Simulation summary

Experiment gives Mg0.5Zn0.5O (alloy, P63mc) a band gap of 4.5 eV (film). According to mBJ, ordered Mg0.5Zn0.5O [#166] (uniaxial [11-20] strain of +3%, laterally clamped) has a calculated minimum direct energy gap of 3.947 eV.
Experimentally, unstrained MoPt2 (Immm) has a volume of 14.77 Å³/atom (diffraction). At the MEAM (force field) level, MoPt2 [#71] (-1.2% equibiaxial strain in (001)) shows a cell volume per atom of 14.7 Å3/atom.
At the DFT (PBEsol) level, CuBS2 [#122] (-1.2% equibiaxial strain in (001)) shows a lowest optical phonon frequency at Γ (imaginary shown as negative) of 104.0 cm⁻¹, a direction-averaged optical dielectric constant of 8.616 and a polarization-averaged long-wavelength refractive index of 2.935.
According to PET-OMat-S (machine-learned potential), ordered Si0.5Ge0.25Sn0.25 [#115] (-2.4% equibiaxial strain in (001)) has a lowest optical phonon frequency at Γ (imaginary shown as negative) of 74.01 cm⁻¹.
According to PET-OMAD-S (machine-learned potential), LaPd2As2 [#139] (-2% equibiaxial strain in (001)) has a cell volume per atom of 18.8 Å3/atom.
At the SevenNet-l3i5 (machine-learned potential) level, TaW2 [#69] (+2% strain applied along the [100] axis) shows a cell volume per atom of 16.8 Å3/atom.
According to DFT (PBEsol), In5PAs4 [Cm] (-1.5% biaxial strain in the (001) plane) has a cell volume per atom of 27.2 Å3/atom.
At the PW91 level, CoWP [Pnma] (+2% uniaxial strain along [010]) shows a density of states within about 0.4 eV of the Fermi energy of 0.634 states/eV per atom, a strain-induced change in total energy of 3.287 meV per atom and a σ (uniaxial, tension positive) of 4.693 GPa.
At the DFT (PBE) level, ordered Si0.5Ge0.5 [#6] (+0.8% strain applied along the [010] axis) (remark: doubtful: the gap is so narrow that the bands may be inverted) shows an electron band mass of 0.14 m₀.
At the DFT (PBEsol) level, GaAlNAs [Pmm2] shows a density of states within about 0.2 eV of the Fermi energy of 0.163 states/eV per atom and a mean Fermi speed of 4.540 10⁵ m/s.
According to MACE-MPA-0+D3(BJ) (machine-learned potential), ordered Ga0.5Al1.5O3 [#148] (under biaxial strain of +2% in the (0001) plane, other dimensions fixed) has a strain-induced change in total energy of 12.96 meV per atom and an average of the two in-plane principal stresses (tension taken as positive) of 10.48 GPa.
According to DFT (PBE), CrMoN2 [#164] (remark: doubtful) has a cell volume per atom of 9.1 Å3/atom.
Measurements on TaNO (P21/c) find a smallest direct gap of 2.67 eV (powder, optical). According to MS2, β-TaNO [P21/c] has a calculated minimum direct energy gap of 2.298 eV.
At the vdW-DF-cx+U level, CrBr2 [#2] shows a largest local magnetic moment (spin contribution) of 3.750 μB.
According to AM05, VCrP8 [#5] has a formation energy of -0.39 eV atom⁻¹.
At the WC level, TiRuSi2 [#123] shows a density of states within about 0.2 eV of the Fermi energy of 0.603 states/eV per atom and a mean Fermi speed of 4.405 10⁵ m/s.
In experiments on SrFCl (P4/nmm), the volume is 19.74 Å³/atom (diffraction). According to DFT (r2SCAN), matlockite-type SrFCl [#129] has a cell volume per atom of 19.8 Å3/atom.
According to DFT (PBEsol), ordered CdS0.5Se0.5 [#160] (under biaxial strain of -3% in the (0001) plane, other dimensions fixed) has a strain-induced change in total energy of 21.76 meV per atom and an average of the two in-plane principal stresses (tension taken as positive) of -4.356 GPa.
According to RPBE, MnFe2CoNi8 [#25] (uniaxial [010] strain of +2.4%, laterally clamped) has a density of states within about 0.4 eV of the Fermi energy of 0.802 states/eV per atom, a spin polarization near EF of -43.74 % and a largest local magnetic moment (spin contribution) of 3.436 μB.
According to PET-MAD-S 1.6 (machine-learned potential), Ti2AlN [P63/mmc] (-1% biaxial strain in the (0001) plane) has a strain-induced change in total energy of 2.192 meV per atom and an average of the two in-plane principal stresses (tension taken as positive) of -2.647 GPa.
According to HSEsol, a two-dimensional crystal of ordered PdSe0.5Te0.5 (in the Mn2SeTe lattice) has a calculated band-gap energy of 0.00 eV.
According to DFT (PBE), monoclinic WO3 [#14] (-1.6% strain applied along the [001] axis) (remark: doubtful: the cells may differ in a second way, such as a distortion that only some of them made, so their differences needn't come from the stated change) has an average transverse strain of 0.327 %.
At the DFT (PBEsol) level, sanmartinite (ZnWO4) (applied [100]–[010] shear of +4.5%) shows a strain-induced change in total energy of 2.281 meV per atom and a shear stress component of 1.491 GPa.
At the PET-MAD-S 1.6+D3(BJ) (machine-learned potential) level, ordered Ga0.75Al0.25Sb [#25] shows a cell volume per atom of 28.6 Å3/atom.